DFT results

[r2SCAN meta-GGA] rhombohedral Ru3NiSi4 (#146), constrained to the Fe3NiSi4 lattice: electronic DOS in a window of about ±0.2 eV centered on the Fermi energy = 0.549 states/eV per atom
[OFR2] tetragonal Ag2MnGeS4 (#82), FM configuration: net magnetic moment μ = 0.62 μB per atom
[r2SCAN meta-GGA] tetragonal Rb2TeCl4Br2 (#139), uniaxially strained by +1.6% along [110]: mh* (harmonic average over directions) = 1.287 mₑ, E(ε) − E(0) = 0.299 meV atom⁻¹, σ (uniaxial, tension positive) = 0.243 GPa
[HSE06+D3] C3H8ClNO4 (P21/c), at 2 GPa: calculated bandgap = 8.38 eV
[PBEsol+D3] CO2 (P42/mnm), at 1 GPa: conduction-band effective mass = 0.78 mₑ
[HSE06 hybrid DFT] cubic BaZrO3 (Pm-3m), -3% biaxial strain in the (110) plane, other dimensions held: conduction-band effective mass = 0.46 mₑ
[HSE06 hybrid DFT] tetragonal Ba2La2O5 (#123): density = 5.707 g/cc, avg. NN distance rNN = 2.468 Å, lattice constant a = 4.607 Å, length of lattice vector c = 8.669 Å, ⟨dNN⟩ (La site, 5-fold coordination) = 2.317 Å
[AM05] rhombohedral Sc3Ti5P8 (#166) (remark: doubtful: it includes the strain energy of another functional's geometry): E_f = -1.27 eV per atom
[r2SCAN meta-GGA] orthorhombic ordered KCaAs0.25P0.75 (#38): volume = 31.9 Å³ per atom
[DFT (PBEsol)] tetragonal CeIrAl4Ga2 (#123): modulus of rigidity (Hill average) = 60.72 GPa, isotropic Young's modulus in the Voigt–Reuss–Hill (VRH) scheme = 152.8 GPa, elastic stiffness coefficient c11 = 185.6 GPa, elastic stiffness coefficient c12 = 62.43 GPa, elastic stiffness coefficient c13 = 70.15 GPa, elastic stiffness coefficient c33 = 171.2 GPa
[SevenNet-l3i5 (machine-learned potential)] trigonal Ni8AuInSn2 (#156), at 16 gigapascals: volume = 12.7 Å³ per atom
[RPA@r2SCAN] trigonal SnPt2S4Se2 (#156): E_f = -0.46 eV per atom
[rVV10] C32H16O6 (P21/c), at 2 GPa: volume = 9.1 Å³ per atom [lab value: C32H16O6 (P21/c) at ambient pressure: volume 10.56 Å³/atom (diffraction)]
[DD-PBE0] tetragonal ordered Ga0.2Al0.8As0.4Sb0.6 (#119), (001)-plane biaxial strain: -1.5%, cell clamped out of plane: calculated bandgap = 1.40 eV
[TM] trigonal Ge3S5Te (#156) (remark: doubtful: it includes the strain energy of another functional's geometry): E_f = -0.28 eV per atom
[WC] VTa2Si2 (P4/mbm): calculated bandgap = 0.00 eV
[HSE06 hybrid DFT] orthorhombic NbRuCoAl (#47): incompressibility = 198 GPa
[HSE12] orthorhombic KAgO2 (#47), (001)-plane biaxial strain: -3%, cell clamped out of plane: calculated minimum vertical band gap = 3.485 eV
[optPBE-vdW] orthorhombic RhAlCu2 (#25), (001) biaxial strain, ε = -1%: electronic DOS in a window of about ±0.2 eV centered on the Fermi energy = 0.425 states/eV per atom, E(ε) − E(0) = 2.177 meV atom⁻¹, mean in-plane stress σ∥ (positive = tensile) = -2.488 GPa
[r2SCAN meta-GGA] tetragonal ordered In0.8Ga0.2N (#82), (001) biaxial strain, ε = -1.2%: lattice strain Δd/d0 of the (001) planes = 1.508 %
[DFT-LDA] tetragonal Ru3Ni2Cu (#99): electronic DOS in a window of about ±0.2 eV centered on the Fermi energy = 1.244 states/eV per atom
[DFT (PBEsol)] orthorhombic AlAg (#51): calculated bandgap = 0.00 eV
[HSE06 hybrid DFT] monoclinic CuZnS2O8 (#12), (001) biaxial strain, ε = +1.5%: volume = 11.6 Å³ per atom
[DFT (PBEsol)] orthorhombic Mo2Co3Si4 (#44), (001) biaxial strain, ε = +2.4%: volume = 13.8 Å³ per atom
[vdW-DF3-opt2] AsOF (P21/c): calculated bandgap = 3.71 eV
[MEAM (force field)] tetragonal VNi (#123), uniaxially strained by +0.5% along [001]: volume = 12.4 Å³ per atom
[r2SCAN+D3(BJ)] monoclinic C18H10Cl2N2O4 (#14), at 6 gigapascals: density = 2.158 g/cc, shortest N–neighbor distance in the first coordination shell = 1.089 Å, maximum distance from N to its first-shell neighbors = 1.089 Å, relative change in volume ΔV/V0 = -16.70 %
[HISS] Hf4Zn2Sn5 (P2/m): electronic DOS in a window of about ±0.4 eV centered on the Fermi energy = 0.432 states/eV per atom
[MACE-MPA-0 (machine-learned potential)] tetragonal ZnCd2S2Se (#107): E_f = -0.45 eV per atom
[rev-vdW-DF2] orthorhombic ZnSnSCl2 (#63), uniaxially strained by +1.6% along [001]: volume = 22.6 Å³ per atom
[HSE06 hybrid DFT] Ag2SiS3 (Cc): lattice constant a = 6.677 Å, lattice parameter b = 12.35 Å, length of lattice vector c = 6.437 Å, density = 4.386 g/cc, avg. NN distance rNN = 2.245 Å, angle between the a and c axes of the conventional cell = 104.1 degrees [lab value: Ag2SiS3 (monoclinic, P21/c): density 4.3988 g/cm³ (calculated from X-ray cell)]
[WC] zinc-blende beryllium telluride, uniaxially strained by +2.4% along [110]: mh* (harmonic average over directions) = 0.282 mₑ